Computed values

In₂Hg₂MgSr (P3̄m1), with the lattice vectors of SrMgAg₂In₂ by r2SCAN+SOC → density of states N(E) averaged over approximately EF ± 0.2 eV 0.309 states/eV per atom
MnFe4Co4Ni (P4mm) by r2SCAN meta-GGA → density of states N(E) averaged over approximately EF ± 0.2 eV 0.841 states/eV per atom, electron spin polarization in an energy window around EF -57.70 %, largest atomic spin magnetic moment 3.099 μ_B
ditungsten trinitride (W₂N₃) (P6₃/mmc), under 4.5 GPa by HSE03 → density of states N(E) averaged over approximately EF ± 0.2 eV 0.292 states/eV per atom
PbPd₇ (Fm3̄m), under 6 GPa by r2SCAN meta-GGA → density of states N(E) averaged over approximately EF ± 0.2 eV 1.129 states/eV per atom
TiAlCr2N4 (Pmm2), at 4.5 GPa by GGA-PBEsol → density of states N(E) averaged over approximately EF ± 0.2 eV 0.436 states/eV per atom, electron spin polarization in an energy window around EF 38.45 %, largest atomic spin magnetic moment 2.369 μ_B
Fe₄ScSrGe₄ (C2/m) by DFT-LDA → density of states N(E) averaged over approximately EF ± 0.2 eV 1.058 states/eV per atom, electron spin polarization in an energy window around EF -53.61 %, largest atomic spin magnetic moment 1.037 μ_B
stannous sulfide (SnS) (Cmcm), with the lattice vectors of ZnS by rVV10 → density of states N(E) averaged over approximately EF ± 0.2 eV 0.305 states/eV per atom, mean magnitude of the group velocity on the Fermi surface 5.434 10⁵ m/s
Ru₆W (Immm) by r2SCAN meta-GGA → density of states N(E) averaged over approximately EF ± 0.2 eV 0.951 states/eV per atom
lanthanum cobaltate (LaCoO₃) (Imma) by r2SCAN meta-GGA → density of states N(E) averaged over approximately EF ± 0.2 eV 0.105 states/eV per atom, electron spin polarization in an energy window around EF 96.90 %, largest atomic spin magnetic moment 1.875 μ_B
hexagonal SnMn₃ by BEEF-vdW → density of states N(E) averaged over approximately EF ± 0.2 eV 0.805 states/eV per atom, electron spin polarization in an energy window around EF -38.29 %, largest atomic spin magnetic moment 3.113 μ_B [measured: ordered moment 3 μB (hexagonal, AB-stacked breathing kagome, for Mn, neutron diffraction)]
ZnTi₂N (R3̄m) by r2SCAN meta-GGA → density of states N(E) averaged over approximately EF ± 0.2 eV 0.599 states/eV per atom, mean magnitude of the group velocity on the Fermi surface 3.123 10⁵ m/s
NpAu2Ge2 (I4/mmm) by HSE06 hybrid DFT (remark: not the ground state; doubtful: the cells may be in different spin or electronic states, so their differences needn't come from the stated change) → density of states N(E) averaged over approximately EF ± 0.2 eV 0.698 states/eV per atom, electron spin polarization in an energy window around EF 71.26 %, largest atomic spin magnetic moment 3.925 μ_B
rock-salt plutonium antimonide, ε_biax = +0.75% in the (001) plane by r2SCAN meta-GGA → density of states N(E) averaged over approximately EF ± 0.2 eV 2.608 states/eV per atom, mean magnitude of the group velocity on the Fermi surface 1.072 10⁵ m/s, electron spin polarization in an energy window around EF 96.27 %, largest atomic spin magnetic moment 4.990 μ_B, energy difference ΔE with respect to the unstrained lattice 1.711 meV per atom, average in-plane stress (tensile positive) 1.070 GPa [measured: unstrained PuSb (Fm-3m): ordered moment 0.63 μB (for Pu)]
AlCoU (P6̄2m), ε_biax = +0.75% in the (0001) plane by GGA-PBEsol (remark: doubtful) → density of states N(E) averaged over approximately EF ± 0.2 eV 1.458 states/eV per atom, largest atomic spin magnetic moment 0.992 μ_B, energy difference ΔE with respect to the unstrained lattice 1.114 meV per atom
PbHg2Se2Te (P3m1) by DFT-LDA → density of states N(E) averaged over approximately EF ± 0.2 eV 0.234 states/eV per atom
MnMo₂Zr (F4̄3m) by AM05 → density of states N(E) averaged over approximately EF ± 0.2 eV 0.762 states/eV per atom, mean magnitude of the group velocity on the Fermi surface 4.108 10⁵ m/s